crystal & space group & case & functional & remark & result & measured \\
\hline
CsLiMgS2 & C2/m & - & HSE06+SOC & - & calculated largest energy gap near the Fermi level 4.243 eV; calculated HOMO-LUMO energy gap ΔE$_{HL}$ 4.243 eV & - \\
Cs2PbGeSb2 & No. 8 & - & PET-MAD-S 1.6+D3(BJ) (machine-learned potential) & - & volume 39.2 Å3/atom & - \\
Mo$_2$STe$_3$ & Pmn2$_1$ & - & r2SCAN+rVV10 & - & directionally averaged hole effective mass (harmonic mean) 1.570 m_0 & - \\
Cu$_3$Sc$_2$InO$_6$ & C2/m & - & LAK & - & conduction-band effective mass 0.75 m_0 & - \\
K2CaHfSe4 & P2/m & Sr substituting for K (site 2 of 2), 1 in 8 & r2SCAN & - & cell length a 7.249 Å; unit-cell edge length b 4.075 Å; c lattice constant 7.788 Å; ⟨d⟩ from the doped site to its 6 NNs 3.103 Å; ΔV/V (per-atom volumes) -1.086 % & - \\
Cd$_2$OS & P3m1 & - & HSE06 & doubtful & calculated largest energy gap near the Fermi level 0.504 eV & - \\
wolframite-type ScTaO$_4$ & - & Ta-site Ga (GaTa), 1 in 4 & r2SCAN & - & substitution energy 8.79 eV & - \\
Ta5Nb4Ru & P4/mmm & (110) surface, 9.1 Å film & r2SCAN & - & average DOS within approximately ±0.2 eV of the Fermi level 1.030 states/eV per atom & - \\
CuAg3Hf2P4 & Cm & - & r2SCAN & doubtful: the cell and its end members may not have kept one structure & Cu$_2$HfP$_2$–Ag$_2$HfP$_2$ mixing energy (P$\bar{3}$m1 endmembers as reference) 11.21 meV atom⁻¹ & - \\
Ir$_2$PdGa$_3$ & P4/mmm & (110) surface plane, 8.2 Å film & HISS & - & vacuum work function 4.99 eV & - \\
trigonal LiNbO$_3$ & - & Li-site Sc (ScLi), 1 in 8 & PBEsol & - & calculated largest energy gap near the Fermi level 3.050 eV; calculated HOMO-LUMO energy gap ΔE$_{HL}$ 0.000 eV & undoped LiNbO3 (trigonal, R3c): band gap 4.0 eV \\
Cd$_3$Zn$_3$STe$_5$ & P1 & neutral Te-site vacancy (VTe) (site 5 of 5), 24-atom cell, from the pure elements & r2SCAN & - & formation enthalpy 2.77 eV & - \\
Hf$_3$Pb & Pm$\bar{3}$m & - & r2SCAN & - & Voigt-Reuss-Hill Poisson ratio ν$_{VRH}$ 0.306; v$_L$ (polycrystal) 3.557 km/s; polycrystalline transverse sound velocity 1.881 km/s; Θ$_D$ (elastic) 223.0 K & - \\
InAlAsSb & R3m & (11$\bar{2}$0) surface plane, 10.8 Å film & MVS & - & ionisation energy 5.36 eV & - \\
AgIn2Te3I & Cm & (010) surface, 4.4 Å film & HSE06 & doubtful: it includes the strain energy of another functional's geometry & surface energy σ 0.21 J/m^2 & - \\
Sc5Al3 & P4/mmm & (110) surface, 4.4 Å film & r2SCAN & - & surface energy σ 1.30 J/m^2 & - \\
Si$_5$C$_7$ & Pm & neutral Si-site vacancy (VSi) (site 4 of 5), 24-atom cell, Si-rich & vdW-DF & doubtful: it includes the strain energy of another functional's geometry & formation enthalpy 2.58 eV & - \\
AlTiSiN & P6$_3$mc & - & OFR2 & - & average DOS within approximately ±0.2 eV of the Fermi level 0.590 states/eV per atom & - \\
WSSe & Pnnm & two-dimensional structure, 1 layer & sX-LDA & - & calculated minimum direct band gap 1.923 eV & WSSe (alloy, P63/mmc): optical gap 1.77 eV (1 layer, micro-photoluminescence peak) \\
Ta$_2$WMoO$_{11}$ & R3m & - & HSE06 & - & calculated largest energy gap near the Fermi level 4.165 eV; calculated HOMO-LUMO energy gap ΔE$_{HL}$ 4.165 eV & - \\
Y3Ag8 & C2/m & (110) surface, 7.6 Å film & PBEsol & - & calculated E$_g$ 0.00 eV & - \\
Ba$_2$Sc$_2$O$_2$Te$_3$ & C2/m & - & r2SCAN & doubtful & directionally averaged hole effective mass (harmonic mean) 0.438 m_0 & - \\
CoAg$_2$Cu$_3$ & P$\bar{3}$m1 & - & PBEsol+SOC & - & net spin moment 0.26 μB per atom & - \\
HfTiPt$_3$Ni$_3$ & Fmmm & - & r2SCAN & - & average distance from Hf to its 12 nearest neighbors 2.708 Å & - \\
Co5Pd3 & P3m1 & (11-20) surface, 6.5 Å film & HSE06 & doubtful: the run may have ended in a false, metastable or unconverged electronic or spin state & vacuum work function 4.28 eV & - \\
W$_5$Mo$_3$ & P4/mmm & neutral Mo-site vacancy (VMo) (site 2 of 2), 32-atom cell, Mo-rich & HSE06 & doubtful: it includes the strain energy of another functional's geometry & formation enthalpy 4.35 eV & - \\
InGaAl6Sb8 (indium gallium aluminum antimonide) & Cm, #8 & - & PET-OMAD-S (machine-learned potential) & - & bulk modulus K 51 GPa & - \\
PbCd$_3$Se$_2$Te$_2$ & Pm & neutral Se self-interstitial (Se$_{i}$), 32-atom cell & B3PW91 & - & calculated largest energy gap near the Fermi level 2.099 eV; calculated HOMO-LUMO energy gap ΔE$_{HL}$ 2.099 eV & - \\
MgHgI$_2$ & R$\bar{3}$m & (11$\bar{2}$0) surface plane, 10.2 Å film & r2SCAN & - & electron affinity (EA) 3.09 eV & - \\
W$_3$Mo & P4/mmm & neutral W-on-Mo antisite (WMo), 32-atom cell, W-rich & PBEsol & - & formation enthalpy -0.01 eV & - \\
Sr$_5$Pb$_3$F & Fmmm & Pb-site In (InPb) (9-fold site), 1 in 12 & r2SCAN & - & average DOS within approximately ±0.4 eV of the Fermi level 0.564 states/eV per atom & - \\
InAlTe$_3$ & P2$_1$/c & (010) surface plane, 12.2 Å film & r2SCAN+D4 & - & ionisation energy 5.75 eV & - \\